Computed values

Formula, Space group, System, lab value, Functional, Result
tetragonal AuKC₂, P4₂/mmc, biaxially strained by -1.2% in the (001) plane, -, DFT (r2SCAN), a-axis lattice constant 5.089 angstrom; lattice parameter c 7.504 angstrom; ρ 4.444 g cm⁻³; mean nearest-neighbour distance 1.903 angstrom; minimum first-shell distance around C 1.231 angstrom; maximum distance from C to its first-shell neighbors 1.231 angstrom
β-TaNO, P21/c, -0.8% biaxial strain in the (010) plane, "TaNO (baddeleyite (monoclinic), P21/c): a = 4.967, b = 5.035, c = 5.183 Å (300 K, powder XRD, on the paper's own axes)", DFT (r2SCAN), a-axis lattice constant 4.933 angstrom; length of lattice vector b 5.062 angstrom; lattice parameter c 5.145 angstrom; ρ 11.06 g cm⁻³; mean nearest-neighbour distance 2.023 angstrom; minimum first-shell distance around O 2.012 angstrom
Mo3S5Se, P3m1, -, -, r2SCAN+D3(BJ), a-axis lattice constant 3.192 angstrom; lattice parameter c 18.60 angstrom; ρ 5.331 g cm⁻³; mean nearest-neighbour distance 2.415 angstrom
GdCo3B2, P6/mmm, -, "a = 5.058, c = 3.02 Å (X-ray diffraction)", DFT-PBEsol, a-axis lattice constant 4.976 angstrom; lattice parameter c 2.963 angstrom; ρ 9.296 g cm⁻³; mean nearest-neighbour distance 2.198 angstrom; mean interatomic distance between gadolinium and its 20 nearest neighbouring atoms 2.896 angstrom
trigonal Ga₅InP₃Sb₃, P3m1, biaxially strained by -3% in the (11-20) plane, -, DFT (r2SCAN), a-axis lattice constant 4.058 angstrom; lattice parameter c 20.01 angstrom; ρ 5.231 g cm⁻³; mean nearest-neighbour distance 2.447 angstrom; minimum first-shell distance around Ga 2.326 angstrom; maximum distance from Ga to its first-shell neighbors 2.608 angstrom
tetragonal AlNi₂Mo, P4/mmm, -, -, DFT (r2SCAN), a-axis lattice constant 2.675 angstrom; lattice parameter c 6.858 angstrom; ρ 8.135 g cm⁻³; mean nearest-neighbour distance 2.505 angstrom; minimum first-shell distance around Ni 2.456 angstrom; maximum distance from Ni to its first-shell neighbors 2.675 angstrom
BaSiP2O8, C2/m, -1% uniaxial strain along [010], -, DFT (r2SCAN), a-axis lattice constant 7.947 angstrom; length of lattice vector b 4.924 angstrom; lattice parameter c 7.677 angstrom; ρ 3.942 g cm⁻³; mean nearest-neighbour distance 1.649 angstrom; minimum first-shell distance around Ba 2.773 angstrom
tetragonal Pd₄Ru₂Sc₃Zr₃, I4/mmm, -, -, DFT (r2SCAN), a-axis lattice constant 4.605 angstrom; lattice parameter c 20.10 angstrom; ρ 8.075 g cm⁻³; mean nearest-neighbour distance 2.829 angstrom; minimum first-shell distance around Sc 2.816 angstrom; maximum distance from Sc to its first-shell neighbors 3.405 angstrom
tetragonal TaZrScO₆, P4₂nm, biaxially strained by -2.4% in the (001) plane, -, hybrid DFT (HSE06), a-axis lattice constant 4.677 angstrom; lattice parameter c 9.656 angstrom; ρ 6.497 g cm⁻³; mean nearest-neighbour distance 1.991 angstrom; minimum first-shell distance around Zr 2.046 angstrom; maximum distance from Zr to its first-shell neighbors 2.104 angstrom
rhombohedral SnIn₂CaO₆, R3, at 6 GPa, -, hybrid DFT (HSE06), a-axis lattice constant 5.468 angstrom; lattice parameter c 14.49 angstrom; ρ 6.429 g cm⁻³; mean nearest-neighbour distance 2.085 angstrom; minimum first-shell distance around Ca 2.226 angstrom; maximum distance from Ca to its first-shell neighbors 2.408 angstrom
rhombohedral ZrS₂, R-3m, at 0.5 GPa, "ZrS2 (hexagonal, P-3m1) at ambient pressure: density = 3.82 g/cm³ (theoretical density)", r2SCAN+D3(BJ), a-axis lattice constant 3.666 angstrom; lattice parameter c 17.68 angstrom; ρ 3.761 g cm⁻³; mean nearest-neighbour distance 2.560 angstrom; minimum first-shell distance around S 2.560 angstrom; maximum distance from S to its first-shell neighbors 2.560 angstrom
Sn4SSeTe2, R-3m, -, -, DFT (r2SCAN), a-axis lattice constant 4.349 angstrom; lattice parameter c 42.35 angstrom; ρ 6.040 g cm⁻³; mean nearest-neighbour distance 3.028 angstrom; minimum first-shell distance around S 2.947 angstrom; maximum distance from S to its first-shell neighbors 2.947 angstrom